First-principles data

pyrite-type SnO2 in Pa-3 / PBEsol / theoretical band gap 0.80 eV; vs measured: SnO2 (P42/mnm): band gap 3.7 eV (n-type)
HfZrN in Pmn21 / HSE12s+SOC / theoretical band gap 0.00 eV
NaCaBi in F-43m / r2SCAN / theoretical band gap 1.55 eV
GaW₂Si₃ in P4mm, tetragonal / HSE03 / theoretical band gap 0.00 eV
GaO in Immm, orthorhombic / HSE06 / theoretical band gap 3.06 eV
Nb₂Cu₄TlKS₈ in Pm, monoclinic, (100) in-plane biaxial strain of -2% / PBEsol / theoretical band gap 1.46 eV
Ti2MoSi in Ama2 / HSEsol / theoretical band gap 0.00 eV
AuTa₂Si in P4/mmm, tetragonal / PBEsol / theoretical band gap 0.00 eV
AlGaInAs₃ in P3m1, trigonal, -1.5% [0001] uniaxial strain / HSE06 / theoretical band gap 1.08 eV
BaHfV2O8 in P-3m1 / HSE06 / theoretical band gap 4.78 eV
Ir₂Ti₂Ca in I4/mmm, tetragonal / HISS / theoretical band gap 0.00 eV
RbMgZnBO3Br2 in R3, on the lattice of KMgZnBO3Br2 / HSE06 / theoretical band gap 5.62 eV
Al₂MgS₄ in R3̄m, rhombohedral / PBEsol+D3(BJ) / theoretical band gap 1.88 eV; vs measured: Al2MgS4 (Pnma): band gap 4.33 eV (single crystal, 13 K, optical absorption)
In4S2Te3Se in P1, -1% biaxial strain in the (010) plane / HSE06 / theoretical band gap 1.86 eV
AlGa₅P₂As₄ in R3, rhombohedral / GAM / theoretical band gap 0.81 eV
KNaCd2BiAs in Imm2 / HISS+SOC (remark: doubtful: the gap is so narrow that the bands may be crossed or inverted) / theoretical band gap 0.03 eV
Pt3Cd in Pm-3m / HISS / theoretical band gap 0.00 eV
W₂Y₂O₉ in P1̄, triclinic / HISS / theoretical band gap 5.13 eV
MoWTi₂S₂Se₆ in Pmm2, orthorhombic, biaxially strained by +2% in the (010) plane, cell otherwise fixed / HISS+SOC / theoretical band gap 0.00 eV
RuNO₂F₆ in Cmmm, orthorhombic, at 6 GPa / HSE06+D3(BJ) / theoretical band gap 3.48 eV
WSi₂C₃ in P3m1, trigonal / EV93 / theoretical band gap 0.00 eV
BaScSiF in P4/nmm, +1.5% biaxial strain in the (100) plane, other dimensions held / HISS / theoretical band gap 1.51 eV
Sn₈Cu₂AuIn in I4/mmm, tetragonal / optB86b-vdW / theoretical band gap 0.00 eV
wurtzite-derived Mg₂PN₃ / r²SCANh / theoretical band gap 5.10 eV; vs measured: band gap 5.0 eV (powder, diffuse reflectance)
Ga₂In₂P₃As in P4̄m2, tetragonal / HSE12s / theoretical band gap 1.54 eV
Ti₂Pr₂O₅S₂ in I4/mmm, tetragonal / HSE06 (remark: doubtful) / theoretical band gap 1.64 eV
Pb₅MgSSe₅ in P2/m, monoclinic, (001) in-plane biaxial strain of +4.5% / LDA / theoretical band gap 0.00 eV
Al2P2Se5S in Cm / PBEsol+D3 (remark: doubtful: the gap is so narrow that the bands may be crossed or inverted) / theoretical band gap 0.10 eV
Lu₄Te₃SeS₃ in C2, monoclinic / r²SCAN+SOC / theoretical band gap 1.53 eV
GaNi₂Mn in P4/mmm, tetragonal / HSE06 (remark: doubtful: it relaxed to a cell whose proportions differ from the given one's by over 8%) / theoretical band gap 0.00 eV; vs measured: GaNi2Mn (phase not stated): band gap 0 eV (metallic, no gap)
VTlBa₂O₆ in Fm3̄m, cubic / LDA (VWN) / theoretical band gap 1.44 eV
SnIn₂GeTe₆ in P31m, trigonal / DD-RSH-CAM / theoretical band gap 0.88 eV